First-principles data

According to MACE-MPA-0 (machine-learned potential), In₂AlN₃ (indium aluminum nitride) (No. 119) has a ΔH_f of -0.40 eV/atom. According to DFT (LDA), ScPb2BiO6 (Fm-3m) (on the lattice of ScPb2TaO6) has a hole conductivity effective mass (directional harmonic mean) of 0.541 m₀. At the DFT-PBE level, TiMoCN (No. 156) shows an average volume per atom of 10.3 Å3/atom. According to CHGNet 0.3.0 (machine-learned potential), Ti₂VWSi₈ (titanium vanadium tungsten silicide) (No. 21) (-2% biaxial strain in the (001) plane) has an elastic strain energy of 7.804 meV atom⁻¹ and an average in-plane stress (tensile positive) of -4.873 GPa. According to PET-MAD-S 1.6 (machine-learned potential), InScN₂ (indium scandium nitride) (No. 156) has a B_0 of 132 GPa. According to DFT-PBE, In₂GaAlN₄ (indium gallium aluminum nitride) (No. 156) (+1% biaxial strain in the (11-20) plane) has a lattice parameter a of 3.387 Å, a unit-cell edge length c of 11.17 Å, a D_calc of 5.771 g/cm^3, a mean NN distance of 2.000 Å, a shortest In–X distance (X in the first shell) of 2.128 Å and a longest In bond length in the first coordination shell of 2.222 Å. According to vdW-DF, RbCdF₃ (rubidium cadmium fluoride) (No. 221) (on the lattice of RbZnF3) has a lowest optical phonon frequency at Γ (imaginary shown as negative) of -64.63 cm-1. At the DFT-PBE level, β-NaHSO₄ (+3.6% shear strain between [100] and [010]) shows an elastic strain energy of 0.886 meV atom⁻¹ and a stress in shear of 0.618 GPa. At the DFT-PBEsol level, TiIr₃O₈ (titanium iridium oxide) (No. 65) (-2% uniaxial strain along [001]) shows a lattice parameter a of 6.440 Å, a unit-cell edge length b of 6.472 Å, a unit-cell edge length c of 6.084 Å, a D_calc of 9.855 g/cm^3, a mean NN distance of 1.955 Å and a shortest Ti–X distance (X in the first shell) of 1.947 Å. At the MACE-MPA-0 (machine-learned potential) level, LuYSc₂O₆ (lutetium yttrium scandium oxide) (No. 44) shows an average volume per atom of 12.7 Å3/atom. According to rSCAN, GeSi₃ (No. 156) has a calculated band gap of 0.59 eV. According to DFT-PBE, Fe (No. 229) has an average volume per atom of 11.5 Å3/atom. In the lab, it shows a volume of 11.76 Å³/atom (298 K, diffraction). According to PBE+U, Gd₂Ir₁₂Sb₇ (gadolinium iridium antimonide) (No. 174) has a magnetic moment per atom of 0.67 Bohr magnetons per atom. According to DFT-PBEsol, LiGaS2 (P3m1) has an elastic tensor component C44 of 11.24 GPa, a Poisson's ratio from the Hill-averaged bulk and shear moduli of 0.325, a speed of sound (longitudinal, polycrystalline) of 4.756 km s⁻¹, a v_t (polycrystal) of 2.420 km s⁻¹ and a Debye temperature Θ_D from the average sound velocity of 297.2 K. At the MACE-MPA-0+D3(BJ) (machine-learned potential) level, Ta₂O₅ (tantalum oxide) (No. 59) (-0.5% biaxial strain in the (010) plane) (remark: doubtful) shows an elastic strain energy of 1.022 meV atom⁻¹ and an average in-plane stress (tensile positive) of -2.358 GPa. According to DFT-PBEsol, a sheet of BP has a calculated minimum direct energy gap of 0.858 eV.